Calculated properties

With HSE06, we obtain for MgInAlSe4 [I-4] a calculated lowest direct band-gap energy E_dir of 2.879 eV.
Calculations on SrTiO3 [P21/m] with SCAN yield a calculated lowest direct band-gap energy E_dir of 4.527 eV. In experiments on SrTiO3 (cubic perovskite, Pm-3m), the smallest direct gap is 3.77 eV (single crystal, 300 K, spectroscopic ellipsometry).